First-principles data

[DFT-PBEsol] intermetallic NiFe in Pm3̄m: magnetic moment per atom = 1.74 μB/atom; vs experimental value: NiFe (alloy, Fm-3m): saturation moment per atom 1.64 μB (magnetic induction)
[PET-OMat-S (machine-learned potential)] CuAu-ordered GaSb₀.₅As₀.₅ in P4̄m2, +1% (001) biaxial strain, out-of-plane dimension fixed (remark: without LO-TO splitting): highest phonon wavenumber at q = 0 (without LO–TO splitting) = 225 cm⁻¹
[DFT-PBEsol] intermetallic FeCo₂Pd in Pmmm: electronic density of states near the Fermi level (within about 0.2 eV) = 0.955 states/eV per atom, mean Fermi speed = 2.935 10⁵ m/s, spin polarization P close to the Fermi level = -65.65 %, highest spin moment of any atom = 2.618 μB
[HSE06@PBE] Al4TeSeS2, sheet: computed E_g = 2.12 eV